Ni3RuV2 (P4/mmm, tetragonal) by DFT-HSE06 → ΔEf 0.0 eV per atom
Sr4Cd5La (P4/mmm) by MACE-MPA-0 (machine-learned potential) → ΔEf -0.3 eV per atom
Sc2YS3 (P-3m1, trigonal) by MACE-MPA-0 (machine-learned potential) → elastic modulus C44 80.02 GPa, Poisson's ratio from the Hill-averaged bulk and shear moduli 0.260, speed of sound (longitudinal, polycrystalline) 6.389 km s⁻¹, S-wave velocity of the polycrystalline material 3.638 km s⁻¹, Debye temperature from elastic constants 452.4 K
calcium orthotellurate (Ca3TeO6) (R-3, rhombohedral) by MACE-MPA-0 (machine-learned potential) → minimum optical phonon frequency ω_min at the Γ point (imaginary modes negative) 142.1 cm-1
C16H4F6P2Se2 (P-1), at 1.5 GPa by rVV10 → average electron effective mass 3.18 m0
Ni2RuCdC (P4/mmm, tetragonal), uniaxially strained by +3% along [100] by DFT-HSE06 → calculated bandgap 0.0 eV
Ga4ScY3 (Im-3m, cubic) by PET-OMAD-S (machine-learned potential) → mean atomic volume 21 Å3/atom
In2SbTe3 (P-3m1, trigonal) by rev-vdW-DF2 → ΔEf -0.2 eV per atom
C10H6O2 (P-1) by HSE06+D3 (remark: doubtful) → average electron effective mass 2.34 m0
ordered Hf0.5Zr0.5O2 (Cmmm, orthorhombic), +1.5% [100]/[001] shear strain by DFT-PBEsol → hole effective mass mh* harmonically averaged over directions 1.947 m0, E_strained − E_unstrained 0.914 meV/atom, τ 1.549 GPa
Fe6In2N (Fm-3m) by DFT-PBEsol → mean atomic volume 12 Å3/atom
Al4Au4PdNi3Pt4 (I4mm, tetragonal), in the Pt4Ni3PdAu4Ga4 lattice by DFT-HSE06 → density of states within about 0.4 eV of the Fermi energy 0.250 states/eV per atom
ZrHfB (P21/m, monoclinic), P21/m chemical order, 64% hetero-pairs by DFT-r2SCAN → mean atomic volume 17 Å3/atom
PbMg2Cl6 (P-31m, trigonal), -1.5% (0001) biaxial strain by DFT-HSE06 → average electron effective mass 0.85 m0
SnCdBeO4 (I-4, tetragonal) by MACE-MPA-0 (machine-learned potential) → mean atomic volume 14 Å3/atom
ordered MnSe0.5Te0.5 (P3m1, trigonal), in the Cd2SeTe lattice by HISS → magnetic moment per atom 2.5 μB per atom
Sn9Si7 (P3m1) by DFT-PBEsol → mean atomic volume 28 Å3/atom
Rh8HfAg3 (P3m1, trigonal) by PET-MAD-S 1.6 (machine-learned potential) → minimum optical phonon frequency ω_min at the Γ point (imaginary modes negative) -50.91 cm-1
potassium cobalt fluoride (KCoF3) (P4/mmm, tetragonal), [001] axis strained by +1.5%, remaining dimensions unchanged by SevenNet-l3i5 (machine-learned potential) → E_strained − E_unstrained 0.993 meV/atom, uniaxial normal stress (compression negative) 1.494 GPa
ordered GaSe0.625S0.375 (P3m1, trigonal) by PBEsol+D3 → calculated bandgap 1.0 eV
TiWNiAl5 (P2), -1.5% uniaxial strain along [010] by PBEsol+DMFT → calculated bandgap 0.0 eV
CrRbS2O8 (P-3, trigonal) by DFT-r2SCAN → a-axis length 4.796 Å, c-axis length 8.327 Å, calculated density 3.299 g/cm3, mean nearest-neighbour (NN) spacing 1.635 Å; vs measured: a = 4.785, c = 8.368 Å (298 K, neutron powder diffraction)
Al6N5As (R3, rhombohedral), +1% biaxial strain in (0001), no Poisson relaxation by TASK → average electron effective mass 0.28 m0
PbGe2SSe2 (Imm2, orthorhombic), under 4 GPa by r2SCANh → calculated bandgap 0.4 eV
InCaBr3 (Pnma, orthorhombic) by DFT (LDA) (remark: without LO-TO splitting) → highest phonon wavenumber at q = 0 (without LO–TO splitting) 259 cm-1
SnLu2O (P4/nmm, tetragonal) by SevenNet-0 (machine-learned potential) → ΔEf -1.9 eV per atom
NiTaSi2 (Cmcm, orthorhombic), in the ZrNiSi2 lattice by DFT-PBEsol → Debye temperature from elastic constants 323.0 K
Li4HF3 (Pm-3m, cubic) by DFT (LDA) → ΔEf -2.5 eV per atom
TaTi3C2Al2 (Pmm2, orthorhombic), in the TaTi3C2Si2 lattice by DFT-r2SCAN → density of states within about 0.2 eV of the Fermi energy 0.749 states/eV per atom
Ir4SiGe (Pmn21), +5.4% shear strain between [100] and [001] by DFT (LDA) → density of states within about 0.4 eV of the Fermi energy 0.534 states/eV per atom
Al2GeSe (I-42d, tetragonal), -2.4% (001) biaxial strain by r2SCAN+D3(BJ) → hole effective mass mh* harmonically averaged over directions 0.450 m0, E_strained − E_unstrained 9.213 meV/atom, average in-plane stress (σxx + σyy)/2 (tensile > 0) -2.652 GPa
NiPtFeMn (Imm2, orthorhombic) by DFT (LDA) → density of states within about 0.4 eV of the Fermi energy 1.344 states/eV per atom, largest atomic spin magnetic moment 2.584 μ_B